First-principles data

Formula & Symmetry & Case & Functional & Remark & Result & experiment \\
\hline
ScGaAl2N4 & Pm, no. 6 & -1.5% biaxial strain in (100), no Poisson relaxation & PBEsol & - & strain energy 7.577 meV per atom; average in-plane stress (tensile positive) -7.110 GPa & - \\
Bi2OS2 & P4/nmm, no. 129 & +1.5% (110) biaxial strain & PBEsol+D3 & - & calculated band-gap energy 0.79 eV & Bi2OS2 (P4/nmm): optical gap = 0.99 eV (from a Tauc plot that assumes a direct transition, at an unstated temperature, by diffuse reflectance, on a powder) \\
TlCuS & P4/nmm, no. 129 & - & r²SCAN+rVV10 & doubtful: the gap is so narrow that the bands may be inverted & electron band mass 0.32 m0 & - \\
MgTiIrGa & F-43m & +2% uniaxial strain along [111] & DD-r²SCANH & - & calculated band-gap energy 1.38 eV & - \\
La2AuSi & Pmmm, no. 47 & - & HSE06 & - & volume 26.1 Å³ per atom & - \\
CsHg2GaSe4 & I222, no. 23 & - & r²SCAN+D3(BJ)-ATM & - & calculated band-gap energy 1.66 eV & - \\
K2Ag2ZrSe4 & C2/m & - & PBEsol & - & calculated band-gap energy 0.00 eV & - \\
cuprite (copper(I) oxide) & - & at a pressure of 8 GPa & vdW-DF-cx & - & volume 12.1 Å³ per atom & Cu2O (Pn-3m) at ambient pressure: volume = 12.97 Å³/atom (diffraction) \\